Relaxed structures from a DFT study of Sr on Mg's site in MgF2 (P42/mnm)

They can include metastable forms and reference structures, such as a clean host or a free molecule. Learned potentials proposed many of the starting structures, and made any amorphous part.

A periodic cell (F52Mg25Sr), relaxed in r2SCAN with forces of up to 0.26 eV/Å left:
78
Lattice="9.2388 0 -3.0447 0 4.6194 -9.1341 4.6194 9.2388 0" pbc="T T T"
Mg 6.873 6.957 -10.609
F 10.157 8.317 -10.628
F 8.316 10.096 -10.639
Mg 11.453 11.463 -10.623
F 10.109 12.918 -10.621
F 8.227 5.616 -10.311
Mg 4.594 4.646 -9.13
F 10.659 6.04 -9.129
F 5.938 6.076 -9.097
F 1.636 6.203 -9.136
F 3.305 7.925 -9.136
F 7.787 7.886 -9.1
Mg 9.23 9.197 -9.115
Mg 4.651 9.31 -9.145
F 10.598 10.604 -9.101
F 5.992 10.743 -9.136
F 12.424 12.446 -9.14
F 7.781 12.51 -9.137
Mg 9.237 4.617 -8.992
F 12.953 10.175 -7.687
F 5.506 3.716 -7.636
F 3.723 5.548 -7.581
Mg 6.915 6.939 -7.598
Mg 2.405 7.013 -7.578
F 10.142 8.313 -7.598
F 5.55 8.374 -7.63
F 8.324 10.132 -7.623
F 3.702 10.157 -7.607
Mg 6.983 11.536 -7.57
Mg 11.528 11.554 -7.621
F 8.314 5.543 -7.537
F 1.005 3.633 -7.28
F 3.298 3.183 -6.053
F 7.771 3.272 -6.118
Mg 4.636 4.62 -6.09
Mg 9.215 4.594 -6.054
F 6.019 6.021 -6.089
F 10.615 5.98 -6.123
F 7.846 7.836 -6.088
F 3.248 7.876 -6.054
Mg 9.227 9.237 -6.089
Mg 4.649 9.263 -6.124
F 6.089 10.59 -6.062
F 10.561 10.678 -6.127
F 12.853 10.232 -4.914
Mg 2.336 2.302 -4.559
Mg 6.875 2.325 -4.612
F 5.537 3.727 -4.553
F 10.159 3.696 -4.57
F 3.72 5.545 -4.582
Mg 11.461 6.843 -4.601
Mg 2.312 6.929 -4.566
Mg 6.949 6.918 -4.579
F 5.552 8.315 -4.64
F 10.143 8.309 -4.598
F 0.911 3.68 -4.491
F 8.312 5.481 -4.546
F 8.359 10.142 -4.542
Mg 4.63 9.237 -3.186
F 3.264 3.254 -3.079
Mg 4.63 4.663 -3.063
F 6.072 5.977 -3.076
F 7.922 7.784 -3.079
Sr 9.225 0.013 -3.043
F 6.092 1.342 -3.042
F 1.443 1.409 -3.039
F 7.875 3.107 -3.042
Mg 9.213 4.546 -3.032
F 10.557 5.931 -3.043
F 12.236 7.645 -3.043
F 3.207 7.816 -3.048
Mg 9.271 9.209 -3.049
F 5.631 8.249 -1.849
F 3.76 0.94 -1.56
Mg 2.413 2.392 -1.556
Mg 6.986 6.904 -1.566
F 5.545 3.761 -1.542
F 3.704 5.537 -1.55

A periodic cell (F128Mg63Sr), relaxed in r2SCAN with forces of up to 0.18 eV/Å left:
192
Lattice="-9.2388 -9.2388 0 9.2388 -9.2388 0 0 -9.2388 12.1788" pbc="T T T"
F -1.354 -15.341 -0.001
F 3.274 -15.201 -0.001
Mg 0.013 -13.879 0.002
F -3.223 -12.461 0
F 1.406 -12.47 -0.001
F 7.652 -10.822 0.001
F -6.086 -10.595 -0.001
F -1.397 -10.641 0
F 3.228 -10.648 0
Mg 4.636 -9.255 0
Mg -4.631 -9.224 -0.001
Mg 0.002 -9.239 -0.001
Sr 9.22 -9.232 0
F 6.094 -7.886 0
F -3.224 -7.83 -0.001
F -1.403 -6.008 0
Mg -4.618 -4.62 -0.001
Mg 4.617 -4.616 0
F -3.273 -3.276 0
F 1.359 -3.142 0
F -3.717 -14.754 1.511
F 0.922 -14.76 1.545
F -5.523 -12.957 1.514
F -0.919 -12.964 1.51
F 3.71 -12.951 1.541
Mg -2.309 -11.55 1.516
Mg 2.312 -11.553 1.521
F -3.718 -10.156 1.508
F 0.915 -10.152 1.51
F 5.512 -10.164 1.547
F -5.509 -8.316 1.546
F -0.911 -8.326 1.51
F 3.72 -8.321 1.506
Mg -2.309 -6.924 1.52
Mg 2.311 -6.926 1.515
F -3.709 -5.53 1.541
F 0.921 -5.512 1.505
F -0.921 -3.724 1.543
Mg -2.348 -16.135 1.57
Mg 2.386 -16.099 1.561
Mg -6.894 -11.576 1.568
Mg 6.858 -11.621 1.561
F -8.246 -10.225 1.843
F -0.998 -17.484 1.857
F -3.22 -12.459 3.037
F 1.396 -12.46 3.039
F -1.398 -10.64 3.03
F 3.218 -10.637 3.04
Mg 0.002 -9.238 3.018
F -3.214 -7.841 3.04
F 1.402 -7.835 3.03
F -1.393 -6.018 3.04
F 3.223 -6.018 3.037
Mg 0.01 -4.625 3.05
F 1.419 -17.062 3.06
F -3.291 -17.027 3.084
F -1.45 -15.192 3.083
F 3.237 -15.243 3.091
Mg -4.619 -13.858 3.056
Mg -0.006 -13.854 3.053
Mg 4.62 -13.859 3.061
F -7.789 -12.519 3.082
F 6.003 -12.476 3.09
F -5.951 -10.684 3.083
F 7.822 -10.658 3.06
Mg -4.604 -9.245 3.052
Mg 4.607 -9.231 3.052
Mg 0.001 -18.48 3.193
F 0.914 -10.152 4.529
F -0.911 -8.325 4.529
F 3.709 -17.575 4.57
Mg -2.32 -16.159 4.587
Mg 2.308 -16.173 4.59
F -3.715 -14.761 4.578
F 0.905 -14.773 4.571
F 5.531 -14.771 4.572
F -5.521 -12.955 4.578
F -0.901 -12.933 4.572
F 3.706 -12.948 4.572
F 8.338 -12.944 4.569
Mg -6.917 -11.559 4.588
Mg -2.308 -11.55 4.556
Mg 2.312 -11.551 4.558
Mg 6.932 -11.546 4.59
F -3.69 -10.142 4.573
F 5.533 -10.142 4.568
F 3.693 -8.336 4.574
Mg -2.309 -6.926 4.558
Mg 2.312 -6.926 4.557
F 0.905 -5.542 4.571
F 0.921 -19.4 4.661
F -0.92 -17.56 4.661
Mg 0.002 -9.237 6.023
F -1.398 -19.877 6.109
F -3.229 -17.07 6.104
F 1.398 -17.08 6.109
F 6.009 -17.07 6.074
F -6.018 -15.259 6.08
F 3.218 -15.259 6.099
F -1.405 -15.248 6.103
F 7.832 -15.247 6.074
Mg -4.617 -13.858 6.094
Mg 0.001 -13.858 6.089
Mg 4.619 -13.858 6.084
F -7.83 -12.47 6.104
F -3.216 -12.457 6.079
F 1.408 -12.469 6.075
F 6.02 -12.457 6.098
F -6.006 -10.647 6.104
F -1.395 -10.637 6.068
F 3.232 -10.647 6.074
Mg -4.618 -9.239 6.089
Mg 4.621 -9.239 6.089
F 1.4 -7.84 6.069
Mg 0.001 -4.62 6.089
Mg 0 -18.479 6.155
F 0.922 -10.157 7.518
F -0.918 -8.317 7.517
F -0.902 -22.174 7.607
Mg -2.309 -20.79 7.621
Mg 2.312 -20.791 7.62
F -3.691 -19.382 7.604
F 0.914 -19.392 7.649
F -5.53 -17.575 7.609
F -0.911 -17.565 7.649
F 3.692 -17.576 7.604
Mg -6.93 -16.171 7.588
Mg -2.309 -16.165 7.62
Mg 2.31 -16.166 7.621
Mg 6.918 -16.158 7.59
F -8.336 -14.773 7.609
F -3.704 -14.769 7.606
F 0.904 -14.782 7.606
F 5.522 -14.76 7.599
F 3.716 -12.955 7.6
F -5.529 -12.946 7.606
F -0.903 -12.944 7.607
Mg 2.322 -11.557 7.591
Mg -2.305 -11.544 7.588
F -3.705 -10.141 7.608
Mg 0.002 -9.239 8.984
Mg -0.008 -23.092 9.128
F -3.22 -21.698 9.141
F 1.396 -21.699 9.139
F -1.399 -19.882 9.148
F 3.217 -19.876 9.138
Mg -4.604 -18.486 9.126
Mg 4.607 -18.471 9.126
F -7.819 -17.061 9.118
F -3.215 -17.08 9.137
F 1.401 -17.077 9.148
F 5.948 -17.028 9.093
F -1.393 -15.257 9.138
F 3.222 -15.256 9.141
F -6 -15.241 9.087
F 7.787 -15.192 9.095
Mg -4.617 -13.857 9.117
Mg 0.009 -13.863 9.125
Mg 4.619 -13.857 9.122
F -3.234 -12.473 9.088
F 1.448 -12.519 9.096
F -1.416 -10.656 9.118
F 3.288 -10.685 9.096
Mg 0.001 -18.479 9.159
F 8.242 -17.483 10.321
F 0.993 -10.225 10.335
F 0.921 -23.997 10.636
F 3.712 -22.187 10.636
F 5.514 -19.4 10.631
F -5.507 -17.552 10.63
Mg -6.853 -16.097 10.616
Mg 6.891 -16.136 10.607
F -3.707 -14.767 10.637
F -0.921 -12.96 10.632
Mg -2.38 -11.618 10.619
Mg 2.344 -11.577 10.61
F -0.918 -22.206 10.673
Mg -2.308 -20.791 10.663
Mg 2.312 -20.793 10.658
F -3.716 -19.395 10.67
F 0.915 -19.392 10.668
F -0.911 -17.566 10.668
F 3.722 -17.56 10.671
Mg -2.309 -16.163 10.657
Mg 2.311 -16.166 10.661
F 0.921 -14.753 10.667
F 5.521 -14.756 10.666
F 3.716 -12.959 10.665
F 1.4 -17.076 12.177
F -7.641 -16.9 12.177
F 3.224 -15.254 12.177
Mg -0.011 -13.838 12.176

A periodic cell (F52Mg25Sr), relaxed in HSE06:
78
Lattice="9.2388 0 -3.0447 0 4.6194 -9.1341 4.6194 9.2388 0" pbc="T T T"
Mg 6.875 6.954 -10.612
F 10.154 8.315 -10.63
F 8.314 10.097 -10.638
Mg 11.455 11.466 -10.626
F 10.109 12.92 -10.622
F 8.235 5.609 -10.335
Mg 4.595 4.645 -9.13
F 10.661 6.04 -9.131
F 5.942 6.075 -9.099
F 1.623 6.191 -9.136
F 3.304 7.925 -9.136
F 7.787 7.883 -9.103
Mg 9.231 9.197 -9.116
Mg 4.651 9.308 -9.146
F 10.6 10.605 -9.105
F 5.991 10.744 -9.136
F 12.423 12.445 -9.141
F 7.776 12.513 -9.137
Mg 9.237 4.617 -8.998
F 12.956 10.173 -7.686
F 5.505 3.715 -7.635
F 3.721 5.545 -7.582
Mg 6.916 6.937 -7.6
Mg 2.403 7.01 -7.581
F 10.141 8.314 -7.599
F 5.551 8.374 -7.63
F 8.324 10.133 -7.624
F 3.706 10.16 -7.609
Mg 6.982 11.537 -7.571
Mg 11.529 11.553 -7.622
F 8.316 5.54 -7.54
F 0.996 3.636 -7.301
F 3.294 3.182 -6.053
F 7.771 3.268 -6.117
Mg 4.635 4.62 -6.089
Mg 9.215 4.594 -6.052
F 6.021 6.021 -6.089
F 10.617 5.982 -6.119
F 7.844 7.836 -6.088
F 3.246 7.875 -6.058
Mg 9.228 9.238 -6.09
Mg 4.649 9.263 -6.126
F 6.089 10.592 -6.063
F 10.565 10.678 -6.127
F 12.862 10.226 -4.892
Mg 2.335 2.303 -4.557
Mg 6.878 2.323 -4.61
F 5.537 3.726 -4.552
F 10.156 3.694 -4.568
F 3.721 5.544 -4.58
Mg 11.463 6.846 -4.597
Mg 2.312 6.929 -4.567
Mg 6.948 6.92 -4.578
F 5.549 8.317 -4.638
F 10.144 8.312 -4.596
F 0.908 3.682 -4.492
F 8.312 5.481 -4.546
F 8.36 10.143 -4.543
Mg 4.629 9.237 -3.18
F 3.263 3.253 -3.074
Mg 4.63 4.663 -3.062
F 6.072 5.979 -3.074
F 7.919 7.785 -3.078
Sr 9.226 0.01 -3.043
F 6.094 1.34 -3.042
F 1.443 1.41 -3.037
F 7.876 3.107 -3.042
Mg 9.212 4.548 -3.032
F 10.559 5.933 -3.042
F 12.248 7.66 -3.043
F 3.204 7.816 -3.048
Mg 9.27 9.211 -3.049
F 5.622 8.254 -1.829
F 3.759 0.939 -1.558
Mg 2.41 2.39 -1.552
Mg 6.984 6.907 -1.564
F 5.547 3.76 -1.542
F 3.707 5.54 -1.548

A periodic cell (F52Mg25Sr, charge +1, net moment 1 μB), relaxed in HSE06 with forces of up to 0.14 eV/Å left:
78
Lattice="9.2388 0 -3.0447 0 4.6194 -9.1341 4.6194 9.2388 0" pbc="T T T"
F 8.319 10.039 -10.654
Mg 6.873 6.97 -10.599
F 10.166 8.28 -10.618
Mg 11.48 11.472 -10.64
F 10.133 12.929 -10.631
F 8.213 5.61 -10.284
F 5.962 10.85 -9.23
F 7.797 12.529 -9.175
Mg 4.618 4.665 -9.132
F 10.657 5.992 -9.12
F 5.936 6.104 -9.092
F 1.668 6.161 -9.113
F 7.801 7.884 -9.101
Mg 9.249 9.184 -9.111
Mg 4.684 9.347 -9.147
F 10.588 10.614 -9.128
F 12.417 12.442 -9.145
Mg 9.233 4.573 -8.986
F 3.35 7.949 -9.048
F 12.925 10.204 -7.746
F 5.514 3.742 -7.641
F 3.742 5.556 -7.578
Mg 6.936 6.937 -7.6
Mg 11.502 6.871 -7.604
F 10.152 8.308 -7.583
F 5.604 8.422 -7.644
F 8.3 10.136 -7.646
F 3.736 10.183 -7.615
Mg 6.969 11.563 -7.613
Mg 11.487 11.572 -7.64
F 8.324 5.511 -7.529
Mg 2.414 6.988 -7.538
F 0.967 3.649 -7.354
Mg 4.663 9.267 -6.16
F 3.311 3.213 -6.113
F 7.757 3.243 -6.115
Mg 4.654 4.646 -6.097
F 10.585 5.937 -6.104
F 6.023 6.043 -6.076
F 7.847 7.831 -6.075
Mg 9.209 9.238 -6.099
F 6.099 10.617 -6.063
F 10.519 10.696 -6.141
Mg 9.186 4.565 -6.034
F 3.249 7.862 -6.012
F 12.771 10.169 -4.958
Mg 6.84 2.327 -4.622
Mg 2.418 2.352 -4.647
F 10.175 3.634 -4.578
F 3.694 5.512 -4.578
Mg 11.413 6.799 -4.568
Mg 6.947 6.927 -4.575
F 5.527 8.348 -4.628
F 10.155 8.318 -4.609
F 0.895 3.578 -4.452
F 5.534 3.755 -4.528
F 8.282 5.438 -4.508
F 8.338 10.142 -4.527
Mg 4.375 9.155 -3.288
F 7.913 3.038 -3.057
F 3.223 3.197 -3.072
Mg 4.613 4.683 -3.057
F 12.303 7.641 -3.079
F 7.959 7.773 -3.089
Mg 9.304 9.21 -3.054
Sr 9.141 0.148 -3.031
F 6.108 1.339 -3.043
Mg 9.233 4.497 -3.026
F 10.551 5.914 -3.025
F 5.986 6.125 -3.009
F 3.196 7.702 -3.02
F 6.039 10.405 -2.83
F 5.824 8.681 -1.972
F 3.792 0.962 -1.567
F 5.546 3.781 -1.56
Mg 7.108 6.892 -1.577
F 3.651 5.477 -1.542
Mg 2.524 2.457 -1.423

A periodic cell (F52Mg25Sr), relaxed in DD-RSH-CAM:
78
Lattice="9.2388 0 -3.0447 0 4.6194 -9.1341 4.6194 9.2388 0" pbc="T T T"
Mg 6.881 6.954 -10.606
F 10.147 8.325 -10.63
F 8.318 10.097 -10.641
Mg 11.455 11.464 -10.629
F 10.103 12.926 -10.628
F 8.241 5.606 -10.331
Mg 4.602 4.643 -9.129
F 10.67 6.049 -9.126
F 5.956 6.075 -9.098
F 1.63 6.207 -9.135
F 3.304 7.925 -9.136
F 7.786 7.876 -9.1
Mg 9.227 9.202 -9.116
Mg 4.65 9.302 -9.145
F 10.604 10.611 -9.111
F 6.001 10.738 -9.136
F 12.413 12.434 -9.137
F 7.775 12.502 -9.136
Mg 9.236 4.617 -8.997
F 12.96 10.161 -7.686
F 5.499 3.72 -7.632
F 3.73 5.542 -7.586
Mg 6.918 6.937 -7.598
Mg 2.403 7.013 -7.583
F 10.134 8.322 -7.602
F 5.545 8.379 -7.627
F 8.33 10.131 -7.619
F 3.713 10.152 -7.609
Mg 6.98 11.536 -7.565
Mg 11.527 11.55 -7.623
F 8.324 5.531 -7.54
F 0.994 3.638 -7.293
F 3.285 3.182 -6.053
F 7.771 3.257 -6.12
Mg 4.632 4.623 -6.09
Mg 9.214 4.594 -6.053
F 6.027 6.026 -6.09
F 10.622 5.99 -6.113
F 7.837 7.831 -6.087
F 3.241 7.867 -6.064
Mg 9.23 9.235 -6.089
Mg 4.649 9.263 -6.125
F 6.09 10.603 -6.059
F 10.576 10.678 -6.127
F 12.866 10.224 -4.895
Mg 2.337 2.307 -4.556
Mg 6.881 2.324 -4.616
F 5.532 3.728 -4.558
F 10.15 3.703 -4.568
F 3.728 5.536 -4.577
F 8.318 5.477 -4.55
Mg 11.462 6.844 -4.594
Mg 2.312 6.929 -4.567
Mg 6.946 6.919 -4.579
F 5.541 8.326 -4.638
F 10.135 8.315 -4.592
F 0.903 3.695 -4.492
F 8.365 10.137 -4.546
Mg 4.629 9.238 -3.181
F 3.259 3.246 -3.068
Mg 4.635 4.657 -3.062
F 6.074 5.985 -3.078
F 3.194 7.807 -3.053
F 7.905 7.784 -3.079
Sr 9.23 0.006 -3.043
F 1.452 1.422 -3.042
F 6.093 1.353 -3.043
F 7.866 3.114 -3.042
Mg 9.213 4.555 -3.033
F 10.559 5.933 -3.042
F 12.239 7.646 -3.043
Mg 9.262 9.213 -3.049
F 5.618 8.255 -1.837
F 3.763 0.932 -1.551
Mg 6.979 6.906 -1.57
Mg 2.411 2.392 -1.55
F 5.544 3.76 -1.539
F 3.715 5.531 -1.549

A periodic cell (F52Mg25Sr, charge +1, net moment 1 μB), relaxed in DD-RSH-CAM with forces of up to 0.12 eV/Å left:
78
Lattice="9.2388 0 -3.0447 0 4.6194 -9.1341 4.6194 9.2388 0" pbc="T T T"
F 8.414 9.956 -10.662
F 10.193 8.241 -10.632
Mg 11.493 11.465 -10.65
F 10.133 12.924 -10.649
Mg 6.85 7.002 -10.549
F 8.183 5.677 -10.141
F 1.659 6.104 -9.169
Mg 4.642 9.296 -9.16
F 6.032 10.724 -9.197
F 7.808 12.467 -9.191
F 12.403 12.46 -9.16
Mg 4.613 4.648 -9.143
F 10.691 6.016 -9.109
F 5.914 6.111 -9.074
F 3.3 7.898 -9.146
F 7.775 7.914 -9.059
Mg 9.289 9.147 -9.091
F 10.59 10.62 -9.147
Mg 9.26 4.589 -8.964
F 12.89 10.222 -7.823
Mg 11.471 11.602 -7.663
F 5.483 3.74 -7.636
F 3.731 5.52 -7.592
Mg 6.927 6.93 -7.577
Mg 2.428 6.957 -7.589
F 10.166 8.318 -7.566
F 5.548 8.377 -7.647
F 8.331 10.145 -7.637
F 3.724 10.151 -7.647
Mg 6.946 11.572 -7.583
F 8.34 5.531 -7.502
F 0.931 3.693 -7.407
Mg 4.651 9.253 -6.186
F 3.253 3.2 -6.061
F 7.755 3.267 -6.133
Mg 4.619 4.633 -6.089
F 6.021 6.039 -6.057
F 10.643 5.991 -6.104
F 3.254 7.85 -6.067
F 7.825 7.839 -6.051
Mg 9.212 9.25 -6.092
F 6.069 10.622 -6.078
F 10.555 10.701 -6.144
Mg 9.21 4.601 -6.035
F 12.82 10.249 -4.979
Mg 2.338 2.287 -4.566
Mg 6.841 2.362 -4.641
F 10.163 3.654 -4.589
F 3.734 5.544 -4.564
Mg 11.46 6.843 -4.586
Mg 2.324 6.915 -4.565
Mg 6.933 6.927 -4.555
F 10.141 8.318 -4.589
F 5.504 8.37 -4.61
F 0.898 3.654 -4.467
F 5.527 3.757 -4.536
F 8.315 5.455 -4.491
F 8.367 10.135 -4.531
Mg 4.465 9.382 -3.342
F 3.244 3.216 -3.076
Mg 4.603 4.666 -3.058
F 12.318 7.65 -3.078
Mg 9.287 9.208 -3.05
F 1.424 1.321 -3.013
F 6.164 1.324 -3.033
F 7.938 3.01 -3.036
Mg 9.303 4.477 -3.045
F 10.591 5.922 -3.046
F 6.047 6.059 -2.985
F 3.268 7.831 -3.033
F 7.868 7.793 -3.003
Sr 8.95 0.312 -2.935
F 5.628 8.312 -1.817
F 3.78 0.921 -1.573
F 5.542 3.78 -1.563
F 3.707 5.532 -1.553
Mg 2.435 2.368 -1.545
Mg 7.186 6.714 -1.519

A periodic cell (F52Mg25Sr, charge +1, net moment 1 μB), relaxed in HSE06 with forces of up to 0.16 eV/Å left:
78
Lattice="9.2388 0 -3.0447 0 4.6194 -9.1341 4.6194 9.2388 0" pbc="T T T"
Mg 6.882 6.961 -10.605
F 10.173 8.287 -10.616
F 8.315 10.037 -10.649
Mg 11.472 11.471 -10.634
F 10.119 12.925 -10.629
F 8.226 5.598 -10.315
F 5.953 10.861 -9.231
F 7.788 12.534 -9.172
Mg 4.615 4.666 -9.133
F 10.652 5.997 -9.12
F 5.939 6.1 -9.097
F 1.656 6.183 -9.116
F 7.81 7.871 -9.103
Mg 9.255 9.175 -9.111
Mg 4.682 9.349 -9.147
F 10.586 10.613 -9.121
F 12.411 12.448 -9.146
Mg 9.226 4.58 -8.986
F 3.351 7.948 -9.049
F 8.303 10.129 -7.65
F 12.922 10.204 -7.742
F 5.516 3.744 -7.641
F 3.736 5.555 -7.579
Mg 6.932 6.939 -7.603
Mg 11.504 6.867 -7.605
F 10.156 8.308 -7.58
F 5.604 8.424 -7.646
F 3.737 10.186 -7.614
Mg 6.978 11.552 -7.612
Mg 11.489 11.576 -7.638
F 8.315 5.511 -7.527
Mg 2.41 6.991 -7.537
F 0.986 3.635 -7.317
Mg 4.665 9.269 -6.157
F 3.325 3.204 -6.116
F 7.766 3.234 -6.111
Mg 4.656 4.646 -6.099
F 10.582 5.942 -6.106
F 6.018 6.047 -6.08
F 7.846 7.832 -6.08
Mg 9.208 9.239 -6.097
F 6.112 10.612 -6.06
F 10.523 10.694 -6.14
Mg 9.185 4.567 -6.035
F 3.25 7.864 -6.011
F 12.769 10.152 -4.934
Mg 6.846 2.32 -4.615
Mg 2.422 2.359 -4.646
F 10.176 3.644 -4.58
F 3.696 5.51 -4.579
Mg 11.406 6.797 -4.566
Mg 6.943 6.933 -4.58
F 5.52 8.344 -4.629
F 10.15 8.32 -4.609
F 0.899 3.585 -4.455
F 5.54 3.757 -4.533
F 8.279 5.441 -4.511
F 8.332 10.142 -4.528
Mg 4.373 9.162 -3.286
F 7.903 3.051 -3.057
F 3.229 3.2 -3.073
Mg 4.62 4.681 -3.056
F 12.276 7.645 -3.074
F 7.963 7.769 -3.095
Mg 9.299 9.216 -3.052
Sr 9.201 0.075 -3.032
F 6.084 1.357 -3.041
Mg 9.232 4.492 -3.026
F 10.545 5.912 -3.021
F 5.991 6.123 -3.014
F 3.196 7.7 -3.018
F 1.396 1.202 -2.835
F 5.831 8.679 -2.003
F 3.777 0.959 -1.563
F 5.556 3.787 -1.555
Mg 7.11 6.891 -1.578
F 3.654 5.482 -1.542
Mg 2.522 2.464 -1.429
